Ir2Pd3 (space group Immm), (001) surface, 20.3 Å film by PBE → calculated bandgap energy 0.00 eV
Ru(0001) surface, slab thickness = 8.6 Å by PBEsol → workfunction 5.15 eV; vs observed: work function 5.4 eV ((0001) face)
GeSi$_{5}$N$_{8}$ (space group I-4), neutral $\mathrm{Va_{N}}$ center (next to 1 Ge and 2 Si), 28-atom host supercell, chemical potentials taken from the elemental phases by SevenNet-l3i5 (machine-learned potential) → ΔE$_{f}$ 3.55 eV
InGaPAs(010) surface (space group Cm), slab thickness = 8.3 Å by HSE06@PBE → ionization potential (IP) 5.46 eV
Al$_{2}$ScGaO$_{6}$ (space group Cm) by SevenNet-l3i5 (machine-learned potential) → atomic volume 10.3 Å3/atom
NiSbS(001) surface (space group P2$_{1}$3), slab thickness = 8.8 Å by LDA → workfunction 4.79 eV
CrSiTeS$_{2}$, 2D sheet by PBE (remark: not the ground state; doubtful) → maximum site-projected spin moment 2.790 μB
GaAlN$_{2}$ (space group P3m1), neutral $\mathrm{Va_{Ga}}$ center, 36-site supercell by PBEsol (remark: doubtful: the moment doesn't fit the electron count, so bands are partly filled on this k-mesh) → calculated largest E$_{g}$ near the Fermi energy 2.210 eV, calculated E$_{LUMO}$ − E$_{HOMO}$ 0.000 eV
rutile GeO2 (space group P42/mnm), (100) surface, 11.1 Å film by MACE-MPA-0 (machine-learned potential) → surface energy σ 0.90 J/m2
zinc-blende AlP by HSE06 → calculated minimum direct band gap 4.372 eV; vs observed: smallest direct gap 3.62 eV (experimental value from Madelung's handbook)
Ge$_{4}$Si (space group Cm), $\mathrm{Ga_{Ge}}$ center (site 1 of 8), sublattice concentration 1/24 by PBE → cell length a 6.979 Å, b-axis length 4.030 Å, unit-cell edge length c 16.66 Å, mean distance between the dopant and its 4 nearest neighbours 2.470 Å, volume change per atom 0.105 %
Ba$_{2}$InBi(010) surface (space group Amm2), slab thickness = 10.6 Å by PW91 (remark: doubtful: it includes the strain energy of another functional's geometry) → surface energy σ 0.58 J/m2